{"formula": "Mo3V", "sg": "Fm-3m", "case": "pressurized to 2.5 GPa", "xc": "r2SCAN", "lattice constant a [angstrom]": 6.202, "D_calc [g/cc]": 9.432, "mean distance to the closest neighbouring atom [angstrom]": 2.686, "smallest first-neighbour distance of molybdenum [angstrom]": 2.686, "longest center-to-vertex distance in the Mo coordination polyhedron [angstrom]": 2.686, "ΔV/V [%]": -0.952}
{"formula": "GeBi2Sb2Te7", "sg": "P3m1", "xc": "r²SCAN+rVV10", "lattice constant a [angstrom]": 4.317, "c [angstrom]": 24.32, "D_calc [g/cc]": 6.886, "mean distance to the closest neighbouring atom [angstrom]": 3.032}
{"formula": "TiIr", "sg": "Pm-3m", "xc": "r2SCAN", "lattice constant a [angstrom]": 3.108, "D_calc [g/cc]": 13.28, "mean distance to the closest neighbouring atom [angstrom]": 2.691}
{"formula": "C4H5N3O5", "sg": "P-1", "case": "+0.75% biaxial strain in the (001) plane", "experimental value": "C4H5N3O5 (P-1): a = 6.302, b = 6.923, c = 8.233 Å (single crystal, 170 K, single-crystal X-ray diffraction, on the paper's own axes)", "xc": "HSE06+D3", "lattice constant a [angstrom]": 6.242, "unit cell dimension b [angstrom]": 6.966, "c [angstrom]": 8.198, "D_calc [g/cc]": 1.764, "mean distance to the closest neighbouring atom [angstrom]": 1.136, "smallest first-neighbour distance of oxygen [angstrom]": 0.971}
{"formula": "Ir5WTi3Ta3", "sg": "Cmm2", "case": "pressurized to 2.5 GPa", "xc": "r2SCAN", "lattice constant a [angstrom]": 4.230, "unit cell dimension b [angstrom]": 12.73, "c [angstrom]": 6.850, "D_calc [g/cc]": 16.49, "mean distance to the closest neighbouring atom [angstrom]": 2.649, "smallest first-neighbour distance of tantalum [angstrom]": 2.735}
{"formula": "C38H40Cl6N6O2S2", "sg": "P-1", "experimental value": "a = 8.365, b = 10.028, c = 14.09 Å (single crystal, 173 K, single-crystal X-ray diffraction, on the paper's own axes)", "xc": "rVV10", "lattice constant a [angstrom]": 8.145, "unit cell dimension b [angstrom]": 9.841, "c [angstrom]": 13.98, "D_calc [g/cc]": 1.485, "mean distance to the closest neighbouring atom [angstrom]": 1.205, "smallest first-neighbour distance of nitrogen [angstrom]": 1.167}
{"formula": "InSnSbTe4", "case": "atomically thin sheet", "xc": "r2SCAN", "lattice constant a [angstrom]": 4.344, "mean distance to the closest neighbouring atom [angstrom]": 3.028, "geometric thickness (center to center of the outermost atoms) [angstrom]": 10.83}
{"formula": "Al3Ga4P2As5", "sg": "Imm2", "case": "pressurized to 1 GPa", "xc": "HSE06", "lattice constant a [angstrom]": 3.952, "unit cell dimension b [angstrom]": 3.952, "c [angstrom]": 39.14, "D_calc [g/cc]": 4.327, "mean distance to the closest neighbouring atom [angstrom]": 2.412, "smallest first-neighbour distance of phosphorus [angstrom]": 2.378}
{"formula": "Bi6Y5La", "sg": "C2/m", "case": "-1.6% uniaxial strain parallel to [100]", "xc": "r2SCAN", "lattice constant a [angstrom]": 7.687, "unit cell dimension b [angstrom]": 13.58, "c [angstrom]": 7.860, "D_calc [g/cc]": 7.885, "mean distance to the closest neighbouring atom [angstrom]": 3.151, "smallest first-neighbour distance of yttrium [angstrom]": 3.115}
{"formula": "C16H10O4S10", "sg": "P-1", "case": "at 2 GPa", "experimental value": "C16H10O4S10 (P-1): a = 8.117, b = 9.283, c = 14.75 Å (single crystal, 110 K, single-crystal X-ray diffraction, on the paper's own axes)", "xc": "r²SCAN+D3(BJ)", "lattice constant a [angstrom]": 7.708, "unit cell dimension b [angstrom]": 9.016, "c [angstrom]": 14.26, "D_calc [g/cc]": 2.054, "mean distance to the closest neighbouring atom [angstrom]": 1.339, "smallest first-neighbour distance of carbon [angstrom]": 1.083}
{"formula": "Sn3Nb2S10", "sg": "C2/m", "xc": "r²SCAN+D3(BJ)", "lattice constant a [angstrom]": 32.48, "unit cell dimension b [angstrom]": 3.573, "c [angstrom]": 5.802, "D_calc [g/cc]": 4.254, "mean distance to the closest neighbouring atom [angstrom]": 2.468, "lattice parameter β (conventional cell) [°]": 90.27}
{"formula": "Cd2PbRb2Se4", "sg": "C2/m", "case": "pressurized to 2 GPa", "xc": "r2SCAN", "lattice constant a [angstrom]": 16.25, "unit cell dimension b [angstrom]": 4.332, "c [angstrom]": 8.022, "D_calc [g/cc]": 5.730, "mean distance to the closest neighbouring atom [angstrom]": 2.845, "smallest first-neighbour distance of cadmium [angstrom]": 2.570}
{"formula": "Al6MoNb", "sg": "P4/mmm", "case": "-1.5% uniaxial strain parallel to [001]", "xc": "r2SCAN", "lattice constant a [angstrom]": 3.822, "c [angstrom]": 8.317, "D_calc [g/cc]": 4.794, "mean distance to the closest neighbouring atom [angstrom]": 2.703, "smallest first-neighbour distance of molybdenum [angstrom]": 2.703, "longest center-to-vertex distance in the Mo coordination polyhedron [angstrom]": 2.801}
{"formula": "GaIn7Sb5As3", "sg": "P3m1", "case": "pressurized to 8 GPa", "xc": "r2SCAN", "lattice constant a [angstrom]": 4.278, "c [angstrom]": 28.48, "D_calc [g/cc]": 6.279, "mean distance to the closest neighbouring atom [angstrom]": 2.606, "smallest first-neighbour distance of gallium [angstrom]": 2.538, "longest center-to-vertex distance in the Ga coordination polyhedron [angstrom]": 2.573}
{"formula": "Ga2Au2Sr", "sg": "Fddd", "xc": "r2SCAN", "remark": "doubtful", "lattice constant a [angstrom]": 5.934, "c [angstrom]": 13.70}
{"formula": "AgNa5As2S8", "sg": "Pm", "xc": "r2SCAN", "lattice constant a [angstrom]": 6.812, "unit cell dimension b [angstrom]": 8.094, "c [angstrom]": 7.467, "D_calc [g/cc]": 2.538, "mean distance to the closest neighbouring atom [angstrom]": 2.361, "lattice parameter β (conventional cell) [°]": 91.04}
{"formula": "PuNTe", "sg": "P4/nmm", "xc": "PBEsol", "lattice constant a [angstrom]": 3.858, "c [angstrom]": 7.376, "D_calc [g/cc]": 11.67, "mean distance to the closest neighbouring atom [angstrom]": 2.538, "smallest first-neighbour distance of nitrogen [angstrom]": 2.221, "longest center-to-vertex distance in the N coordination polyhedron [angstrom]": 2.221}
{"formula": "Bi2O2Se", "sg": "I4/mmm", "experimental value": "a = 3.886, c = 12.207 Å (high-resolution X-ray diffraction)", "xc": "r2SCAN", "lattice constant a [angstrom]": 3.896, "c [angstrom]": 12.29, "D_calc [g/cc]": 9.416, "mean distance to the closest neighbouring atom [angstrom]": 2.516}
{"formula": "ReTa3S8", "sg": "P-6m2", "case": "ε_biax = +4.5% in the (0001) plane", "xc": "r²SCAN+D3(BJ)", "lattice constant a [angstrom]": 3.454, "c [angstrom]": 23.98, "D_calc [g/cc]": 6.607, "mean distance to the closest neighbouring atom [angstrom]": 2.485, "smallest first-neighbour distance of tantalum [angstrom]": 2.497, "longest center-to-vertex distance in the Ta coordination polyhedron [angstrom]": 2.508}
{"formula": "AuAgLa2O4", "sg": "P-1", "case": "-1% uniaxial strain parallel to [010]", "xc": "HSE06", "lattice constant a [angstrom]": 3.862, "unit cell dimension b [angstrom]": 4.395, "c [angstrom]": 8.608, "D_calc [g/cc]": 7.360, "mean distance to the closest neighbouring atom [angstrom]": 2.217, "smallest first-neighbour distance of oxygen [angstrom]": 2.020}
{"formula": "Ag3Pd3InSb", "sg": "Imm2", "case": "-1.2% biaxial strain in the (010) plane", "xc": "r2SCAN", "lattice constant a [angstrom]": 4.732, "unit cell dimension b [angstrom]": 4.846, "c [angstrom]": 12.09, "D_calc [g/cc]": 10.54, "mean distance to the closest neighbouring atom [angstrom]": 2.762, "smallest first-neighbour distance of palladium [angstrom]": 2.740}
{"formula": "InBa2P2", "sg": "Cmc21", "case": "ε_biax = +1% in the (001) plane", "xc": "r2SCAN", "lattice constant a [angstrom]": 4.375, "unit cell dimension b [angstrom]": 16.70, "c [angstrom]": 8.970, "D_calc [g/cc]": 4.574, "mean distance to the closest neighbouring atom [angstrom]": 2.878, "smallest first-neighbour distance of phosphorus [angstrom]": 2.597}
{"formula": "Fe4TmBaO7", "sg": "P1", "xc": "PBE+U", "lattice constant a [angstrom]": 6.295, "unit cell dimension b [angstrom]": 6.343, "c [angstrom]": 6.386}
{"formula": "AlGa6AsSb6", "sg": "R3m", "case": "ε_biax = +2% in the (0001) plane", "xc": "r2SCAN", "lattice constant a [angstrom]": 4.387, "c [angstrom]": 73.01, "D_calc [g/cc]": 5.121, "mean distance to the closest neighbouring atom [angstrom]": 2.631, "smallest first-neighbour distance of arsenic [angstrom]": 2.463, "longest center-to-vertex distance in the As coordination polyhedron [angstrom]": 2.625}
{"formula": "In5AsSb4", "sg": "R-3m", "case": "at 6 GPa", "xc": "r2SCAN", "lattice constant a [angstrom]": 4.102, "c [angstrom]": 51.39, "D_calc [g/cc]": 7.556, "mean distance to the closest neighbouring atom [angstrom]": 2.898, "smallest first-neighbour distance of antimony [angstrom]": 2.929, "longest center-to-vertex distance in the Sb coordination polyhedron [angstrom]": 2.981}
{"formula": "Zr2Mn3Ga", "sg": "R-3m", "case": "at 5 GPa", "xc": "r2SCAN", "lattice constant a [angstrom]": 4.862, "c [angstrom]": 12.53, "D_calc [g/cc]": 8.100, "mean distance to the closest neighbouring atom [angstrom]": 2.585, "mean bond length between the Zr site and its 16 nearest neighbours [angstrom]": 2.934}
{"formula": "Ti7In4", "sg": "R-3m", "case": "+0.5% uniaxial strain along [0001]", "xc": "PBEsol", "lattice constant a [angstrom]": 5.637, "c [angstrom]": 22.36, "D_calc [g/cc]": 6.432, "mean distance to the closest neighbouring atom [angstrom]": 2.784, "smallest first-neighbour distance of titanium [angstrom]": 2.684, "longest center-to-vertex distance in the Ti coordination polyhedron [angstrom]": 3.039}
{"formula": "Sb3Se4", "sg": "R-3m", "xc": "r²SCAN+D3(BJ)", "lattice constant a [angstrom]": 4.197, "c [angstrom]": 37.11, "D_calc [g/cc]": 5.995, "mean distance to the closest neighbouring atom [angstrom]": 2.838}
{"formula": "In2B3N4As", "sg": "Imm2", "case": "+3% biaxial strain in the (001) plane", "xc": "r²SCAN+D3(BJ)", "lattice constant a [angstrom]": 2.778, "unit cell dimension b [angstrom]": 3.018, "c [angstrom]": 28.50, "D_calc [g/cc]": 5.462, "mean distance to the closest neighbouring atom [angstrom]": 1.773, "smallest first-neighbour distance of indium [angstrom]": 2.081}
{"formula": "Ru4MoTi5", "sg": "P4/mmm", "xc": "r2SCAN", "lattice constant a [angstrom]": 3.073, "c [angstrom]": 15.54, "D_calc [g/cc]": 8.368, "mean distance to the closest neighbouring atom [angstrom]": 2.660}
{"formula": "CrTi2HfN4", "sg": "Cmmm", "case": "+0.5% uniaxial strain along [010]", "xc": "PBEsol", "lattice constant a [angstrom]": 5.914, "unit cell dimension b [angstrom]": 8.521, "c [angstrom]": 3.045, "D_calc [g/cc]": 8.272, "mean distance to the closest neighbouring atom [angstrom]": 2.102, "smallest first-neighbour distance of titanium [angstrom]": 2.123}
{"formula": "Zn3Hg2SSe4", "sg": "R3m", "xc": "HSE06", "lattice constant a [angstrom]": 4.121, "c [angstrom]": 50.79, "D_calc [g/cc]": 6.304, "mean distance to the closest neighbouring atom [angstrom]": 2.485}